Calculated properties

When Mo2CGe (space group R3m) is calculated with SevenNet-0 (machine-learned potential), the volume is 13.4 A^3/atom.
We ran r2SCAN on Pb3ZrSr4O12 (space group P-1) (biaxially strained by -1.6% in the (010) plane) and found that its first-shell Sr bond distance (max.) is 2.908 angstrom and its relative change in the (010) interplanar spacing is 1.381 %.
When ordered MgTe0.5S0.5 (space group Cm) is calculated with LDA, the volume is 27.0 A^3/atom.
When Pd2PtFe3 (space group Cmmm) is calculated with EAM (force field), the Hill-averaged shear modulus GH is 56.53 GPa, the aggregate Young's modulus Y (VRH) is 153.3 GPa, the νH is 0.355, the longitudinal wave velocity of the polycrystalline aggregate is 4.556 km/s, the vt (polycrystal) is 2.158 km/s and the Debye temperature derived from elastic moduli is 306.5 K.
When CuYOTe (space group P4/nmm) (at a pressure of 5 GPa) is calculated with HSE06, the minimum optical phonon frequency ω_min at the Γ point (imaginary modes negative) is 72.87 1/cm.
When NiGdAs (space group P63/mmc) (same cell size and shape as LaNiAs) is calculated with r2SCAN (remark: without LO-TO splitting), the highest Γ-point phonon frequency is 216 1/cm.
When Ni4Nb (space group I4/m) is calculated with MACE-MPA-0 (machine-learned potential), the minimum optical phonon frequency ω_min at the Γ point (imaginary modes negative) is 157.4 1/cm.
When BaTiP2 (space group R-3m) (on the lattice of BaZrP2) is calculated with HSE06, the mean density of states in a window of roughly ±0.2 eV centred on EF is 0.121 states/eV per atom.
We ran r2SCAN on AgAl3As2Se2 (space group P-4m2) and found that its minimum optical phonon frequency ω_min at the Γ point (imaginary modes negative) is 37.58 1/cm, its direction-averaged lattice contribution to the thermal conductivity at room temperature is 2.811 W/mK, its phonon thermal conductivity κph in the plane normal to c at room temperature is 3.740 W/mK and its κl,avg (300 K, no isotope scattering) is 2.830 W/mK.
We ran PBEsol on AuNa4RbP2 (space group R-3m) and found that its volume is 25.3 A^3/atom.
We ran PBEsol on WAu5 (space group Cmmm) and found that its mean density of states in a window of roughly ±0.2 eV centred on EF is 0.807 states/eV per atom, its Hill-averaged shear modulus GH is 40.52 GPa, its aggregate Young's modulus Y (VRH) is 113.7 GPa, its νH is 0.403, its longitudinal wave velocity of the polycrystalline aggregate is 3.604 km/s and its vt (polycrystal) is 1.450 km/s.
We ran PBEsol on SrYAg2 (space group P4/mmm) and found that its bulk modulus is 48 GPa.
When Sn3Ga3Au2CuZr3 (space group P-1) is calculated with r2SCAN, the mean density of states in a window of roughly ±0.4 eV centred on EF is 0.378 states/eV per atom.
When Ni3MgB (space group Pm-3m) is calculated with PBEsol, the volume is 11.1 A^3/atom.
We ran PBEsol on SnCa2SeS2 (space group C2) and found that its orientationally averaged electronic relative permittivity εr,∞ is 9.724 and its long-wavelength index of refraction (isotropic average) is 3.118.
When ordered Cs3Au2Br0.5Cl0.5 (space group I4/mmm) is calculated with HSE06, the calculated band gap is 2.02 eV.
We ran HSE06+D3(BJ) on CuCl3 (space group C2/m) (-2.4% [001] uniaxial strain) and found that its calculated band gap is 1.64 eV.
We ran r2SCAN on CaCuAg (space group Imma) and found that its volume is 19.6 A^3/atom.
We ran PET-OMat-S (machine-learned potential) on Nb3CrRu4 (space group Im-3m) and found that its bulk modulus is 209 GPa.
When Sn4AuAgNi4Pd2 (space group Immm) is calculated with PBEsol, the longitudinal wave velocity of the polycrystalline aggregate is 4.386 km/s, the vt (polycrystal) is 2.132 km/s and the Debye temperature derived from elastic moduli is 274.9 K.
When SnZr4PN2 (space group P-6m2) is calculated with MACE-MPA-0 (machine-learned potential), the Hill-averaged shear modulus GH is 86.02 GPa, the aggregate Young's modulus Y (VRH) is 220.4 GPa, the single-crystal elastic constant C11 is 265.2 GPa, the single-crystal elastic constant C12 is 107.3 GPa, the single-crystal elastic constant C13 is 123.6 GPa and the single-crystal elastic constant C33 is 274.9 GPa.
When SrKCO3F (space group P-6m2) (biaxially strained by -1% in the (0001) plane) is calculated with AM05, the volume is 16.0 A^3/atom. When unstrained SrKCO3F (P-6m2) is measured, the volume is 16.07 Å³/atom (293 K, diffraction).
We ran PBEsol on RhAsSe (space group P213) and found that its νH is 0.255, its longitudinal wave velocity of the polycrystalline aggregate is 5.753 km/s, its vt (polycrystal) is 3.300 km/s and its Debye temperature derived from elastic moduli is 421.8 K.
We ran BEEF-vdW on InCo3Mg2 (space group Cmmm) (same cell size and shape as Mg2Rh3In) and found that its calculated band gap is 0.00 eV.